Calculated properties

1. RuPd3Ge4 (Pm): r2SCAN E_f -0.40 eV per atom
2. Ti2CrIr (Fm-3m, no. 225): PET-OMat-S (machine-learned potential) E_f -0.57 eV per atom
3. Y3Pd2Sn3 (P-62m): PBEsol E_f -0.89 eV per atom
4. La5NO2Se2S2 (C2/m, no. 12): SevenNet-0 (machine-learned potential) E_f -2.50 eV per atom
5. InGaAl3P5 (R3m): r2SCAN E_f -0.60 eV per atom
6. TaAu5 (C2/m, no. 12): r²SCAN+D3(BJ)-ATM (remark: doubtful: it includes the strain energy of another functional's geometry) E_f 0.02 eV per atom
7. CaRuGa2 (R-3m): PET-MAD-S 1.6 (machine-learned potential) E_f -0.42 eV per atom
8. Cu3Nb2O8 (P-1, no. 2): HSE06 (remark: not the ground state) E_f -1.81 eV per atom
9. NaNpCO5 (Pmn21, no. 31): MACE-MPA-0 (machine-learned potential) E_f -2.39 eV per atom [experimental value: formation enthalpy = -1886 kJ/mol (298.15 K, solution calorimetry in 1.00 M HCl)]
10. NbW4S10 (Cm, no. 8): r²SCAN+D3(BJ) E_f -1.06 eV per atom
11. Sc5GaTe4 (I4/m, no. 87): PBEsol E_f -1.08 eV per atom
12. LiMgWPd9 (I4/mmm, no. 139): MACE-MPA-0 (machine-learned potential) E_f -0.30 eV per atom